We ran Boltzmann equation in r²SCAN+rVV10 on MgCd<sub>4</sub>O<sub>5</sub> in I-4 and found that its ratio of coherence conductivity κ<sub>c</sub> to total lattice thermal conductivity κ<sub>L</sub> at 300 K (BTE with the r2SCAN functional) is 2.38 %, its r2SCAN+rVV10 anisotropy ratio (max/min) of the lattice thermal conductivity at 300 K is 1.28, its vdW-corrected r2SCAN phonon thermal conductivity κ<sub>ph</sub> in the direction of poorest heat conduction at 300 K is 5.53 W m-1 K-1, its mean phonon Γ/ω (r2SCAN+vdW, 300 K) is 1.4 % and its mean κ<sub>lat</sub> at T = 300 K obtained by solving the phonon Boltzmann equation with r2SCAN force constants is 6.55 W m-1 K-1.

When Ca6SnO8 in Fm-3m is calculated with Boltzmann equation in r²SCAN, the ratio of coherence conductivity κ<sub>c</sub> to total lattice thermal conductivity κ<sub>L</sub> at 300 K (BTE with the r2SCAN functional) is 4.38 %, the max-to-min anisotropy ratio of the phonon thermal conductivity at 300 K from r²SCAN BTE calculations is 1.00, the lattice thermal conductivity along the least conductive direction at 300 K (BTE, r2SCAN) is 8.66 W m-1 K-1, the average phonon linewidth-to-frequency ratio at 300 K from the Boltzmann transport equation with r2SCAN is 1.66 % and the directionally averaged lattice contribution to the thermal conductivity at 300 K (DFT, r2SCAN) is 8.66 W m-1 K-1.

We ran Boltzmann equation in r²SCAN+rVV10 on CaCd2Se3 in Imm2 and found that its ratio of coherence conductivity κ<sub>c</sub> to total lattice thermal conductivity κ<sub>L</sub> at 300 K (BTE with the r2SCAN functional) is 4.65 %, its max-to-min anisotropy ratio of the phonon thermal conductivity at 300 K from r²SCAN BTE calculations is 1.81, its lattice thermal conductivity along the least conductive direction at 300 K (BTE, r2SCAN) is 1.61 W m-1 K-1, its average phonon linewidth-to-frequency ratio at 300 K from the Boltzmann transport equation with r2SCAN is 2.86 % and its mean κ<sub>lat</sub> at T = 300 K obtained by solving the phonon Boltzmann equation with r2SCAN force constants is 2.08 W m-1 K-1.

We ran Boltzmann equation in r²SCAN on AgZn<sub>2</sub>AlS<sub>4</sub> in I-42m and found that its ratio of coherence conductivity κ<sub>c</sub> to total lattice thermal conductivity κ<sub>L</sub> at 300 K (BTE with the r2SCAN functional) is 2.00 %, its max-to-min anisotropy ratio of the phonon thermal conductivity at 300 K from r²SCAN BTE calculations is 1.34, its lattice thermal conductivity along the least conductive direction at 300 K (BTE, r2SCAN) is 3.49 W m-1 K-1, its average phonon linewidth-to-frequency ratio at 300 K from the Boltzmann transport equation with r2SCAN is 2.00 % and its directionally averaged lattice contribution to the thermal conductivity at 300 K (DFT, r2SCAN) is 4.3 W m-1 K-1.

When LuMoO<sub>4</sub> in C2/c is calculated with Boltzmann equation in r²SCAN, the ratio of coherence conductivity κ<sub>c</sub> to total lattice thermal conductivity κ<sub>L</sub> at 300 K (BTE with the r2SCAN functional) is 5.46 % and the average phonon linewidth-to-frequency ratio at 300 K from the Boltzmann transport equation with r2SCAN is 2.15 %.

We ran Boltzmann equation in r²SCAN on Y<sub>6</sub>IrO<sub>12</sub> in R-3 and found that its ratio of coherence conductivity κ<sub>c</sub> to total lattice thermal conductivity κ<sub>L</sub> at 300 K (BTE with the r2SCAN functional) is 8.11 % and its mode-averaged phonon linewidth normalized by frequency at 300 K with the r2SCAN meta-GGA is 2.0 %.

We ran Boltzmann equation in r²SCAN on Zn<sub>2</sub>SiS<sub>4</sub> in I-42m and found that its ratio of coherence conductivity κ<sub>c</sub> to total lattice thermal conductivity κ<sub>L</sub> at 300 K (BTE with the r2SCAN functional) is 0.74 %, its r2SCAN anisotropy ratio (max/min) of the lattice thermal conductivity κ<sub>L</sub> at 300 K is 1.39, its lowest directional κ<sub>L</sub> at 300 K (r2SCAN) is 11.76 W m-1 K-1, its mode-averaged phonon linewidth normalized by frequency at 300 K with the r2SCAN meta-GGA is 1.6 % and its mean κ<sub>lat</sub> at T = 300 K obtained by solving the phonon Boltzmann equation with r2SCAN force constants is 13.31 W m-1 K-1.

We ran Boltzmann equation in r²SCAN on MgHgSi2P4 in I-4 and found that its ratio of coherence conductivity κ<sub>c</sub> to total lattice thermal conductivity κ<sub>L</sub> at 300 K (BTE with the r2SCAN functional) is 1.66 %, its max-to-min anisotropy ratio of the phonon thermal conductivity at 300 K from r²SCAN BTE calculations is 1.02, its lattice thermal conductivity along the least conductive direction at 300 K (BTE, r2SCAN) is 7.10 W m-1 K-1, its average phonon linewidth-to-frequency ratio at 300 K from the Boltzmann transport equation with r2SCAN is 1.19 % and its directionally averaged lattice contribution to the thermal conductivity at 300 K (DFT, r2SCAN) is 7.2 W m-1 K-1.

We ran Boltzmann equation in r²SCAN on Sr-åkermanite (Sr<sub>2</sub>MgSi<sub>2</sub>O<sub>7</sub>) in P-42<sub>1</sub>m and found that its ratio of coherence conductivity κ<sub>c</sub> to total lattice thermal conductivity κ<sub>L</sub> at 300 K (BTE with the r2SCAN functional) is 17.08 %, its max-to-min anisotropy ratio of the phonon thermal conductivity at 300 K from r²SCAN BTE calculations is 1.41, its lattice thermal conductivity along the least conductive direction at 300 K (BTE, r2SCAN) is 2.24 W m-1 K-1, its mode-averaged phonon linewidth normalized by frequency at 300 K with the r2SCAN meta-GGA is 2.9 % and its mean κ<sub>lat</sub> at T = 300 K obtained by solving the phonon Boltzmann equation with r2SCAN force constants is 2.86 W m-1 K-1.

When MgBe<sub>2</sub>Te<sub>3</sub> in Cc is calculated with Boltzmann equation in r²SCAN+rVV10, the ratio of coherence conductivity κ<sub>c</sub> to total lattice thermal conductivity κ<sub>L</sub> at 300 K (BTE with the r2SCAN functional) is 1.00 %, the max-to-min anisotropy ratio of the phonon thermal conductivity at 300 K from r²SCAN BTE calculations is 1.09, the lattice thermal conductivity along the least conductive direction at 300 K (BTE, r2SCAN) is 14.66 W m-1 K-1, the average phonon linewidth-to-frequency ratio at 300 K from the Boltzmann transport equation with r2SCAN is 0.50 % and the isotropically averaged lattice contribution to the thermal conductivity at 300 K (vdW-corrected r2SCAN) is 15.46 W m-1 K-1.

We ran Boltzmann equation in r²SCAN on CaSc2O4 in Pnma and found that its ratio of coherence conductivity κ<sub>c</sub> to total lattice thermal conductivity κ<sub>L</sub> at 300 K (BTE with the r2SCAN functional) is 9.73 %, its max-to-min anisotropy ratio of the phonon thermal conductivity at 300 K from r²SCAN BTE calculations is 2.41, its lattice thermal conductivity along the least conductive direction at 300 K (BTE, r2SCAN) is 4.74 W m-1 K-1, its average phonon linewidth-to-frequency ratio at 300 K from the Boltzmann transport equation with r2SCAN is 1.83 % and its mean κ<sub>lat</sub> at T = 300 K obtained by solving the phonon Boltzmann equation with r2SCAN force constants is 7.01 W m-1 K-1.

We ran Boltzmann equation in r²SCAN on monoclinic AlNbO<sub>4</sub> in C2/m and found that its ratio of coherence conductivity κ<sub>c</sub> to total lattice thermal conductivity κ<sub>L</sub> at 300 K (BTE with the r2SCAN functional) is 2.35 %, its max-to-min anisotropy ratio of the phonon thermal conductivity at 300 K from r²SCAN BTE calculations is 1.44, its lowest directional κ<sub>L</sub> at 300 K (r2SCAN) is 14.72 W m-1 K-1, its average phonon linewidth-to-frequency ratio at 300 K from the Boltzmann transport equation with r2SCAN is 1.32 % and its mean κ<sub>lat</sub> at T = 300 K obtained by solving the phonon Boltzmann equation with r2SCAN force constants is 17.06 W m-1 K-1. In experiments on AlNbO4 (C2/m), the thermal conductivity is 2 W/(m K) (polycrystal, 90.6% dense, 298 K, laser flash with DSC heat capacity).

We ran Boltzmann equation in r²SCAN on RbAgHfTe3 in P21/m and found that its ratio of coherence conductivity κ<sub>c</sub> to total lattice thermal conductivity κ<sub>L</sub> at 300 K (BTE with the r2SCAN functional) is 11.48 %, its max-to-min anisotropy ratio of the phonon thermal conductivity at 300 K from r²SCAN BTE calculations is 3.82, its lattice thermal conductivity along the least conductive direction at 300 K (BTE, r2SCAN) is 0.38 W m-1 K-1, its average phonon linewidth-to-frequency ratio at 300 K from the Boltzmann transport equation with r2SCAN is 4.82 %, its mean κ<sub>lat</sub> at T = 300 K obtained by solving the phonon Boltzmann equation with r2SCAN force constants is 0.93 W m-1 K-1 and its r²SCAN κ<sub>l</sub>,avg at T = 300 K and grain size d = 50 nm is 0.6 W m-1 K-1.

When half-Heusler TaRhSn is calculated with Boltzmann equation in r²SCAN, the ratio of coherence conductivity κ<sub>c</sub> to total lattice thermal conductivity κ<sub>L</sub> at 300 K (BTE with the r2SCAN functional) is 0.41 %, the max-to-min anisotropy ratio of the phonon thermal conductivity at 300 K from r²SCAN BTE calculations is 1.00, the lattice thermal conductivity along the least conductive direction at 300 K (BTE, r2SCAN) is 19.12 W m-1 K-1, the average phonon linewidth-to-frequency ratio at 300 K from the Boltzmann transport equation with r2SCAN is 0.56 % and the mean κ<sub>lat</sub> at T = 300 K obtained by solving the phonon Boltzmann equation with r2SCAN force constants is 19.12 W m-1 K-1.

We ran Boltzmann equation in r²SCAN+rVV10 on AgCdInSe<sub>3</sub> in Cm and found that its ratio of coherence conductivity κ<sub>c</sub> to total lattice thermal conductivity κ<sub>L</sub> at 300 K (BTE with the r2SCAN functional) is 12.79 %, its max-to-min anisotropy ratio of the phonon thermal conductivity at 300 K from r²SCAN BTE calculations is 1.61, its lattice thermal conductivity along the least conductive direction at 300 K (BTE, r2SCAN) is 0.63 W m-1 K-1, its average phonon linewidth-to-frequency ratio at 300 K from the Boltzmann transport equation with r2SCAN is 5.26 % and its mean κ<sub>lat</sub> at T = 300 K obtained by solving the phonon Boltzmann equation with r2SCAN force constants is 0.78 W m-1 K-1.

When Y<sub>2</sub>AgTe in Cmcm is calculated with Boltzmann equation in r²SCAN, the ratio of coherence conductivity κ<sub>c</sub> to total lattice thermal conductivity κ<sub>L</sub> at 300 K (BTE with the r2SCAN functional) is 5.82 % and the average phonon linewidth-to-frequency ratio at 300 K from the Boltzmann transport equation with r2SCAN is 1.66 %.

We ran Boltzmann equation in r²SCAN on Pb<sub>3</sub>GeO<sub>5</sub> in P2<sub>1</sub> and found that its ratio of coherence conductivity κ<sub>c</sub> to total lattice thermal conductivity κ<sub>L</sub> at 300 K (BTE with the r2SCAN functional) is 33.28 %, its max-to-min anisotropy ratio of the phonon thermal conductivity at 300 K from r²SCAN BTE calculations is 1.24, its lattice thermal conductivity along the least conductive direction at 300 K (BTE, r2SCAN) is 0.81 W m-1 K-1, its average phonon linewidth-to-frequency ratio at 300 K from the Boltzmann transport equation with r2SCAN is 6.44 % and its directionally averaged lattice contribution to the thermal conductivity at 300 K (DFT, r2SCAN) is 0.878 W m-1 K-1.

When Mg<sub>2</sub>ZnO<sub>3</sub> in P-3m1 is calculated with Boltzmann equation in r²SCAN, the ratio of coherence conductivity κ<sub>c</sub> to total lattice thermal conductivity κ<sub>L</sub> at 300 K (BTE with the r2SCAN functional) is 3.94 %, the max-to-min anisotropy ratio of the phonon thermal conductivity at 300 K from r²SCAN BTE calculations is 1.58, the lattice thermal conductivity along the least conductive direction at 300 K (BTE, r2SCAN) is 9.06 W m-1 K-1, the average phonon linewidth-to-frequency ratio at 300 K from the Boltzmann transport equation with r2SCAN is 1.92 %, the mean κ<sub>lat</sub> at T = 300 K obtained by solving the phonon Boltzmann equation with r2SCAN force constants is 12.58 W m-1 K-1 and the r²SCAN κ<sub>l</sub>,avg at T = 300 K and grain size d = 20 nm is 6.46 W m-1 K-1.

We ran Boltzmann equation in r²SCAN on Cs2AgNbSe4 in Fddd and found that its ratio of coherence conductivity κ<sub>c</sub> to total lattice thermal conductivity κ<sub>L</sub> at 300 K (BTE with the r2SCAN functional) is 25.20 %, its max-to-min anisotropy ratio of the phonon thermal conductivity at 300 K from r²SCAN BTE calculations is 2.42, its lowest directional κ<sub>L</sub> at 300 K (r2SCAN) is 0.228 W m-1 K-1, its average phonon linewidth-to-frequency ratio at 300 K from the Boltzmann transport equation with r2SCAN is 5.90 % and its mean κ<sub>lat</sub> at T = 300 K obtained by solving the phonon Boltzmann equation with r2SCAN force constants is 0.34 W m-1 K-1.

When BaCa<sub>5</sub>O<sub>6</sub> in C2/m is calculated with Boltzmann equation in r²SCAN, the ratio of coherence conductivity κ<sub>c</sub> to total lattice thermal conductivity κ<sub>L</sub> at 300 K (BTE with the r2SCAN functional) is 16.63 %, the max-to-min anisotropy ratio of the phonon thermal conductivity at 300 K from r²SCAN BTE calculations is 1.42, the lattice thermal conductivity along the least conductive direction at 300 K (BTE, r2SCAN) is 2.35 W m-1 K-1, the mode-averaged phonon linewidth normalized by frequency at 300 K with the r2SCAN meta-GGA is 3.5 % and the directionally averaged lattice contribution to the thermal conductivity at 300 K (DFT, r2SCAN) is 2.9 W m-1 K-1.

When Ag<sub>2</sub>BeSiSe<sub>4</sub> in I-4 is calculated with Boltzmann equation in r²SCAN+rVV10, the ratio of coherence conductivity κ<sub>c</sub> to total lattice thermal conductivity κ<sub>L</sub> at 300 K (BTE with the r2SCAN functional) is 19.96 %, the max-to-min anisotropy ratio of the phonon thermal conductivity at 300 K from r²SCAN BTE calculations is 1.48, the lattice thermal conductivity along the least conductive direction at 300 K (BTE, r2SCAN) is 0.59 W m-1 K-1, the mean phonon Γ/ω (r2SCAN+vdW, 300 K) is 4.8 % and the mean κ<sub>lat</sub> at T = 300 K obtained by solving the phonon Boltzmann equation with r2SCAN force constants is 0.78 W m-1 K-1.

We ran Boltzmann equation in r²SCAN on K<sub>2</sub>AgP in Cmcm and found that its ratio of coherence conductivity κ<sub>c</sub> to total lattice thermal conductivity κ<sub>L</sub> at 300 K (BTE with the r2SCAN functional) is 7.41 %, its max-to-min anisotropy ratio of the phonon thermal conductivity at 300 K from r²SCAN BTE calculations is 1.40, its lattice thermal conductivity along the least conductive direction at 300 K (BTE, r2SCAN) is 1.46 W m-1 K-1, its average phonon linewidth-to-frequency ratio at 300 K from the Boltzmann transport equation with r2SCAN is 2.95 % and its mean κ<sub>lat</sub> at T = 300 K obtained by solving the phonon Boltzmann equation with r2SCAN force constants is 1.69 W m-1 K-1.

We ran Boltzmann equation in r²SCAN on ν-DyBO<sub>3</sub> and found that its ratio of coherence conductivity κ<sub>c</sub> to total lattice thermal conductivity κ<sub>L</sub> at 300 K (BTE with the r2SCAN functional) is 11.70 %, its max-to-min anisotropy ratio of the phonon thermal conductivity at 300 K from r²SCAN BTE calculations is 1.85, its lattice thermal conductivity along the least conductive direction at 300 K (BTE, r2SCAN) is 2.26 W m-1 K-1, its average phonon linewidth-to-frequency ratio at 300 K from the Boltzmann transport equation with r2SCAN is 2.62 % and its directionally averaged lattice contribution to the thermal conductivity at 300 K (DFT, r2SCAN) is 3.2 W m-1 K-1.

We ran Boltzmann equation in r²SCAN on 10H-ZnS in P63mc and found that its ratio of coherence conductivity κ<sub>c</sub> to total lattice thermal conductivity κ<sub>L</sub> at 300 K (BTE with the r2SCAN functional) is 1.57 %, its r2SCAN anisotropy ratio (max/min) of the lattice thermal conductivity κ<sub>L</sub> at 300 K is 1.34, its lowest directional κ<sub>L</sub> at 300 K (r2SCAN) is 22.71 W m-1 K-1, its mode-averaged phonon linewidth normalized by frequency at 300 K with the r2SCAN meta-GGA is 1.8 % and its mean κ<sub>lat</sub> at T = 300 K obtained by solving the phonon Boltzmann equation with r2SCAN force constants is 27.89 W m-1 K-1. Experiment gives ZnS (phase not stated) a thermal conductivity of 27 W/(m K) (grade ZnS(m)).

When beta-Ca<sub>2</sub>SiO<sub>4</sub> in P2<sub>1</sub>/c is calculated with Boltzmann equation in r²SCAN, the ratio of coherence conductivity κ<sub>c</sub> to total lattice thermal conductivity κ<sub>L</sub> at 300 K (BTE with the r2SCAN functional) is 23.71 %, the max-to-min anisotropy ratio of the phonon thermal conductivity at 300 K from r²SCAN BTE calculations is 1.31, the lattice thermal conductivity along the least conductive direction at 300 K (BTE, r2SCAN) is 2.56 W m-1 K-1, the average phonon linewidth-to-frequency ratio at 300 K from the Boltzmann transport equation with r2SCAN is 2.71 % and the directionally averaged lattice contribution to the thermal conductivity at 300 K (DFT, r2SCAN) is 2.87 W m-1 K-1.

We ran Boltzmann equation in r²SCAN+rVV10 on chalcopyrite AgGaS2 in I-42d and found that its ratio of coherence conductivity κ<sub>c</sub> to total lattice thermal conductivity κ<sub>L</sub> at 300 K (BTE with the r2SCAN functional) is 13.66 %, its max-to-min anisotropy ratio of the phonon thermal conductivity at 300 K from r²SCAN BTE calculations is 1.14, its lattice thermal conductivity along the least conductive direction at 300 K (BTE, r2SCAN) is 0.85 W m-1 K-1, its average phonon linewidth-to-frequency ratio at 300 K from the Boltzmann transport equation with r2SCAN is 3.53 % and its mean κ<sub>lat</sub> at T = 300 K obtained by solving the phonon Boltzmann equation with r2SCAN force constants is 0.93 W m-1 K-1. Experimentally, AgGaS2 (I-42d) has a thermal conductivity of 0.015 W/(cm K) (chalcopyrite).

When Sr<sub>2</sub>BeO<sub>3</sub> in Cmce is calculated with Boltzmann equation in r²SCAN, the ratio of coherence conductivity κ<sub>c</sub> to total lattice thermal conductivity κ<sub>L</sub> at 300 K (BTE with the r2SCAN functional) is 11.95 %, the max-to-min anisotropy ratio of the phonon thermal conductivity at 300 K from r²SCAN BTE calculations is 1.44, the lattice thermal conductivity along the least conductive direction at 300 K (BTE, r2SCAN) is 2.88 W m-1 K-1, the average phonon linewidth-to-frequency ratio at 300 K from the Boltzmann transport equation with r2SCAN is 2.72 % and the directionally averaged lattice contribution to the thermal conductivity at 300 K (DFT, r2SCAN) is 3.5 W m-1 K-1.

When beta-NaVO<sub>3</sub> in Pnma is calculated with Boltzmann equation in r²SCAN, the ratio of coherence conductivity κ<sub>c</sub> to total lattice thermal conductivity κ<sub>L</sub> at 300 K (BTE with the r2SCAN functional) is 19.23 %, the max-to-min anisotropy ratio of the phonon thermal conductivity at 300 K from r²SCAN BTE calculations is 4.16, the lowest directional κ<sub>L</sub> at 300 K (r2SCAN) is 0.95 W m-1 K-1, the average phonon linewidth-to-frequency ratio at 300 K from the Boltzmann transport equation with r2SCAN is 5.25 % and the mean κ<sub>lat</sub> at T = 300 K obtained by solving the phonon Boltzmann equation with r2SCAN force constants is 2.05 W m-1 K-1.

When t-LaNbO<sub>4</sub> is calculated with Boltzmann equation in r²SCAN, the ratio of coherence conductivity κ<sub>c</sub> to total lattice thermal conductivity κ<sub>L</sub> at 300 K (BTE with the r2SCAN functional) is 15.42 %, the max-to-min anisotropy ratio of the phonon thermal conductivity at 300 K from r²SCAN BTE calculations is 1.50, the lowest directional κ<sub>L</sub> at 300 K (r2SCAN) is 2.32 W m-1 K-1, the average phonon linewidth-to-frequency ratio at 300 K from the Boltzmann transport equation with r2SCAN is 3.34 % and the mean κ<sub>lat</sub> at T = 300 K obtained by solving the phonon Boltzmann equation with r2SCAN force constants is 2.87 W m-1 K-1.

When CeOs4B4 in P42/n is calculated with Boltzmann equation in r²SCAN, the ratio of coherence conductivity κ<sub>c</sub> to total lattice thermal conductivity κ<sub>L</sub> at 300 K (BTE with the r2SCAN functional) is 0.93 % and the average phonon linewidth-to-frequency ratio at 300 K from the Boltzmann transport equation with r2SCAN is 0.73 %.

We ran Boltzmann equation in r²SCAN on Cu<sub>2</sub>Ga<sub>2</sub>SeS<sub>3</sub> in C2 and found that its ratio of coherence conductivity κ<sub>c</sub> to total lattice thermal conductivity κ<sub>L</sub> at 300 K (BTE with the r2SCAN functional) is 1.37 %, its max-to-min anisotropy ratio of the phonon thermal conductivity at 300 K from r²SCAN BTE calculations is 1.22, its lattice thermal conductivity along the least conductive direction at 300 K (BTE, r2SCAN) is 8.29 W m-1 K-1, its mode-averaged phonon linewidth normalized by frequency at 300 K with the r2SCAN meta-GGA is 2.5 % and its directionally averaged lattice contribution to the thermal conductivity at 300 K (DFT, r2SCAN) is 9.31 W m-1 K-1.

When rhombohedral CuScO<sub>2</sub> is calculated with Boltzmann equation in r²SCAN, the ratio of coherence conductivity κ<sub>c</sub> to total lattice thermal conductivity κ<sub>L</sub> at 300 K (BTE with the r2SCAN functional) is 0.67 %, the max-to-min anisotropy ratio of the phonon thermal conductivity at 300 K from r²SCAN BTE calculations is 1.50, the lattice thermal conductivity along the least conductive direction at 300 K (BTE, r2SCAN) is 19.24 W m-1 K-1, the average phonon linewidth-to-frequency ratio at 300 K from the Boltzmann transport equation with r2SCAN is 1.62 % and the directionally averaged lattice contribution to the thermal conductivity at 300 K (DFT, r2SCAN) is 22.4 W m-1 K-1.